Formula, Space group, System, Theory, Remark, Average volume per atom [A^3/atom], experiment
Pt2GeSi, Pm, -, DFT (PBE), -, 15.7, -
SnSi2O6, "C2, No. 5", -, r2SCAN+D3(BJ), -, 13.7, -
WMo3N4, "P-6m2, No. 187", -3% uniaxial strain along [0001], DFT (PBEsol), -, 9.7, -
CuPt-ordered GaAlAs2, -, +2% biaxial strain in the (0001) plane, PET-MAD-S 1.6 (machine-learned potential), -, 23.6, -
PbHf2SiO8, "P2, No. 3", -, DFT (PBE), -, 11.6, -
PbZnTe2, "I4/mcm, No. 140", at 2 GPa, DFT (PBEsol), -, 26.0, -
Na4Ag4Se2TeS, I4mm, +1.6% uniaxial strain along [100], MACE-MPA-0 (machine-learned potential), -, 22.9, -
cubic BaSnO3, Pm-3m, +0.5% uniaxial strain along [111], DFT (PBEsol), -, 14.1, unstrained BaSnO3 (Pm-3m): volume 13.87 Å³/atom (diffraction)
selenium, "P3121, No. 152", -, DFT-LDA, -, 23.0, volume 27.10 Å³/atom (diffraction)
Zr3Mo3Bi2, "R32, No. 155", -3% biaxial strain in the (0001) plane, DFT (PBE), -, 19.4, -
Ca3SiGe5, "R3, No. 146", -1.6% biaxial strain in the (0001) plane, DFT (PBE), -, 23.0, -
Hf3ZrCN3, "R3m, No. 160", -1% uniaxial strain along [0001], DFT-LDA, -, 11.5, -
W4S3Se5, "P3m1, No. 156", +2% biaxial strain in the (0001) plane, GFN1-xTB (tight binding), -, 18.7, -
IrCo2Ni, "P4/mmm, No. 123", at 16 GPa, DFT (PBE), -, 11.2, -
Ti2CN, "P4/mmm, No. 123", -, GFN1-xTB (tight binding), -, 9.5, -
low-cristobalite aluminum orthophosphate, "C2221, No. 20", -, DFT (PBEsol), -, 15.3, "AlPO4 (P3221): volume 12.88 Å³/atom (298 K, diffraction)"
Ca2SbTaO6, "I4/m, No. 87", -, PET-OMat-S (machine-learned potential), -, 13.9, -
ScBPAs, "R3m, No. 160", -, MACE-MPA-0 (machine-learned potential), -, 18.4, -
HfGeSi2O8, P2221, -, MACE-MPA-0 (machine-learned potential), -, 10.6, -
BeZnSTe, "Cm, No. 8", +0.8% biaxial strain in the (001) plane, r2SCAN meta-GGA, -, 21.0, -
CuCo2O3, "I4/mmm, No. 139", -, SevenNet-0 (machine-learned potential), not the ground state; doubtful: it relaxed to a cell whose proportions differ from the given one's by over 8%, 9.7, -
Ba3B2As4, "P212121, No. 19", -, DFT (PBEsol), -, 30.2, -
AlInB2Sb4, P-4m2, -, DFT (PBE), -, 25.2, -
Nb2CN, "Pmc21, No. 26", at 4.5 GPa, DFT (PBEsol), -, 13.0, -